First-principles data

CsCaSbCl₆ (P312), (0001) biaxial strain, ε∥ = +1%, ε⊥ = 0; MGGAC; strong-absorption onset (α = 10 μm⁻¹) 4.187 eV; reflectance (589 nm) 7.555 %; optical constant n at 589 nm 1.758; 589 nm extinction coefficient 0.000; optical constant n at 193 nm 2.009; 193 nm extinction coefficient 0.583
Cs2LiRhF6 (P-3m1), -1% uniaxial strain along [11-20]; PBEsol; V/N 16.9 A^3/atom
L10 FeNi, [001] axis strained uniaxially by -1.2%; r2SCAN-L; V/N 11.1 A^3/atom [experiment: unstrained FeNi (P4/mmm): volume = 11.49 Å³/atom (diffraction)]
CdGa₂S₂Se₂ (P1); r2SCAN+rVV10; formation energy -0.82 eV/atom
MnPd₅Si (P4/mmm), (001) biaxial strain, ε∥ = +3.6%, ε⊥ = 0; PBEsol; mean nearest-neighbour (NN) spacing 2.565 Å; shortest Si–X distance (X in the first shell) 2.469 Å; d_max from Si to its first coordination shell 2.469 Å
C10H8Cl2AgI2N2 (P-1); rVV10; V/N 13.7 A^3/atom
Cu2Mo2O7 (P-1); SevenNet-0 (machine-learned potential); lowest optical-branch frequency at the BZ center (negative for an imaginary mode) 43.34 cm-1
Sn3O4 (P21/c), -1.5% biaxial strain in the (100) plane; rev-vdW-DF2; theoretical energy gap 1.98 eV [experiment: Sn3O4 (P21/c): band gap = 2.61 eV (nanostructure, diffuse reflectance)]
Au₈Ag₃ (C2/m), (001) in-plane biaxial strain of -1.5%; r²SCAN; near-Fermi-level density of states (DOS, window half-width ≈ 0.4 eV) 0.253 states/eV per atom; strain energy 2.888 meV per atom; average in-plane stress (tensile positive) -1.640 GPa
V₂Se₅ (Pmmn); rev-vdW-DF2; V/N 28.3 A^3/atom
SrPtIn (Pnma); r2SCAN+rVV10; formation energy -0.87 eV/atom
Ti₃Si₅C₈ (P3m1), (112̄0) in-plane biaxial strain of -2%; HSE06; theoretical lowest direct band-gap energy E_dir 1.549 eV; strain energy 12.64 meV per atom; average in-plane stress (tensile positive) -8.872 GPa